| formula | symmetry | case | theory | remark | result | lab value |
|---|---|---|---|---|---|---|
| AgAl | - | thin film exposing the (100) face, about 9 Å thick ({110} on the underlying cubic axes) | HSE06 | - | work function 3.9 eV | - |
| Al3AuSi2Y3 | P-62m | (10-10) surface, 17.9 Å film | r²SCAN | - | surface energy 1.1 J/m² | - |
| ordered Cd0.8Hg0.2Se0.2Te0.8 | Imm2 | (100) surface, 9.1 Å film | HSE06 | - | surface energy 0.2 J/m² | - |
| La5P4Sb | C2/m | (100) surface, 6.2 Å film | r2SCAN+SOC | doubtful: it includes the strain energy of another functional's geometry | surface energy 1.5 J/m² | - |
| BaSrIrGa | R3m | (11-20) surface, 8.7 Å film | r²SCAN | - | work function 2.7 eV | - |
| CFe2Si2Y2 | C2/m | - | r²SCAN | - | density of states within about 0.4 eV of the Fermi level 0.440 states/eV per atom; shear modulus (Hill average) 87.65 GPa; Young's modulus (Hill average) 215.2 GPa; Poisson's ratio (Hill average) 0.228; longitudinal speed of sound in a polycrystal 6.696 km/s; transverse speed of sound in a polycrystal 3.976 km/s | - |
| Nb8Pd | I4/mmm | V_Nb^0 defect (8-fold site), 27-atom cell | GGA-PBEsol | - | density of states within about 0.4 eV of the Fermi level 0.981 states/eV per atom | - |
| AgBC4N4 | P-43m | - | HSE06 | - | calculated widest gap near the Fermi level 5.985 eV; calculated gap between filled and empty levels 5.985 eV | - |
| Sc2CoSi2 | P4/mbm | (100) surface, 12.2 Å film | r2SCAN-L | - | density of states within about 0.2 eV of the Fermi level 0.722 states/eV per atom | - |
| Hg3STe2 | I-4m2 | (100) surface, 6.7 Å film | N12-SX | - | ionization potential 5.2 eV | - |
| Hf3Si2 | P4/mbm | - | r2SCAN+SOC | - | density of states within about 0.2 eV of the Fermi level 0.631 states/eV per atom | - |
| CuInS2 | Pna21 | (010) surface, 3.9 Å film | HSE06+BSE | - | binding energy of the lowest direct exciton 1.035 eV; energy of the lowest bright exciton 1.255 eV | - |
| hexagonal Si3Ti5 | - | Co_Ti defect (15-fold site), 1 in 20 | SevenNet-l3i5 (machine-learned potential) | - | substitution energy 1.3 eV | - |
| Nb2Ru | P-3m1 | V_Nb^0 defect (next to 3 Nb and 5 Ru), 54-atom cell, Ru-rich | GGA-PBEsol | - | formation energy 2.7 eV | - |
| AgO2Sr | C2/m | Hg_Ag defect (10-fold site), 1 in 6 | HSE06 | doubtful | calculated widest gap near the Fermi level 0.988 eV | - |
| Nb4Ru | C2/m | (001) surface, 8.5 Å film | WC | - | density of states within about 0.2 eV of the Fermi level 0.984 states/eV per atom | - |
| IrNi2PdSi2 | P4mm | Pd_Ir^0 defect, 24-atom cell | PBEsol+DMFT | - | largest lasting moment of a d shell in the paramagnet 0.045 μB; largest instantaneous moment of a d shell 0.953 μB | - |
| PdRh2Ru | R-3m | (11-20) surface, 8.0 Å film | GGA-PBEsol | - | density of states within about 0.2 eV of the Fermi level 1.359 states/eV per atom | - |
| chalcopyrite P2SnZn | - | Ni_Zn defect, 1 in 8 | r²SCAN | - | substitution energy 0.9 eV | - |
| MoRu3Si2 | - | thin film exposing the (110) face, about 8 Å thick (on the ordered crystal's own axes), with Ni for the outermost Ru | r²SCAN | - | density of states within about 0.2 eV of the Fermi level 0.380 states/eV per atom | - |
| bcc Cr | - | - | GGA-PBEsol | - | volume 11 Å³ per atom | volume = 11.99 Å³/atom (diffraction) |
| TiMo3Se5Te3 | P1 | neutral Mo vacancy (site 1 of 3), 24-atom cell, from the pure elements | HSE06 | doubtful: it includes the strain energy of another functional's geometry | formation energy 4.9 eV | - |
| Pd2SiY | Pnma | (100) surface, 10.9 Å film | r²SCAN | - | surface energy 1.7 J/m² | - |
| BaIn2PdPt | P4/nmm | (100) surface, 4.7 Å film | PET-MAD-S 1.6 (machine-learned potential) | - | surface energy 0.7 J/m² | - |
| BaIrO6Sc | P312 | Sc_i^0 defect, 27-atom cell, from the pure elements | LDA | doubtful: it includes the strain energy of another functional's geometry | formation energy -8.3 eV | - |
| ordered Ba0.5Sr1.5LaO3 | C2 | - | r²SCAN | - | volume 18 Å³ per atom | - |
| ordered BaSbAs1.5P0.5 | P1 | - | MACE-MPA-0 (machine-learned potential) | - | volume 30 Å³ per atom | - |
| Cu2I4Zn | I-42m | Cd_Cu defect, 1 in 10 | N12 | - | substitution energy 0.8 eV | - |
| AgCu5 | Amm2 | (110) surface, 6.7 Å film | r²SCAN | - | work function 4.3 eV | - |
| Fe2CoNi3 | Cmmm | (010) surface, 15.7 Å film | HSE06 | doubtful: it includes the strain energy of another functional's geometry | surface energy 2.3 J/m² | - |
| InGaAl2P4 | I-42m | (100) surface, 8.4 Å film | HSE06 | - | electron affinity 4.1 eV | - |
| Cs2MoO2S2 | C2/c | (001) surface, 4.4 Å film | HSE06 | - | mean distance to the nearest neighbour 2.260 Å; distance between the film's outermost nuclei 3.328 Å; shortest distance between two atoms 1.742 Å | - |